{"compound": "Li2YO6I", "space_group": "R-3", "method": "HSE06", "theoretical band gap [eV]": 4.86}
{"compound": "Sc5AgSe8", "space_group": "No. 216", "method": "LDA", "theoretical band gap [eV]": 1.01}
{"compound": "BeCu2SnTe4", "space_group": "No. 121", "method": "HSE06", "remark": "doubtful", "theoretical band gap [eV]": 0.49}
{"compound": "ordered Al0.5In0.5GaNAs", "space_group": "No. 6", "system": "biaxial ε_∥ = +1.5%, (001) plane", "method": "HSE06", "theoretical band gap [eV]": 0.53}
{"compound": "cubic diamond (carbon)", "system": "under uniaxial strain of -1.5% in the [110] direction", "method": "HSE06", "theoretical band gap [eV]": 5.25, "experiment": "unstrained C (diamond, Fd-3m): band gap = 5.47 eV"}
{"compound": "Cs4Na4Po3Te", "space_group": "No. 107", "method": "HSE06", "theoretical band gap [eV]": 2.22}
{"compound": "cooperite (platinum monosulfide)", "method": "B1WC", "theoretical band gap [eV]": 1.61, "experiment": "optical gap = 0.8 eV (300 K, direct)"}
{"compound": "VCo3Al2", "space_group": "P4/mmm", "method": "HISS", "theoretical band gap [eV]": 0.00}
{"compound": "L12 FePd3", "space_group": "No. 221", "system": "biaxial ε_∥ = +1.5%, (110) plane", "method": "r2SCAN", "theoretical band gap [eV]": 0.00, "experiment": "unstrained FePd3 (Pm-3m): band gap = 0 eV (a metal, no gap)"}
{"compound": "TaSn", "space_group": "I4/mmm", "system": "on the lattice of VSn", "method": "rev-vdW-DF2", "theoretical band gap [eV]": 0.00}
{"compound": "Zr3AlCN", "space_group": "No. 164", "method": "HSE06", "theoretical band gap [eV]": 0.00}
{"compound": "AlB5P5As", "space_group": "No. 6", "method": "HISS", "theoretical band gap [eV]": 0.81}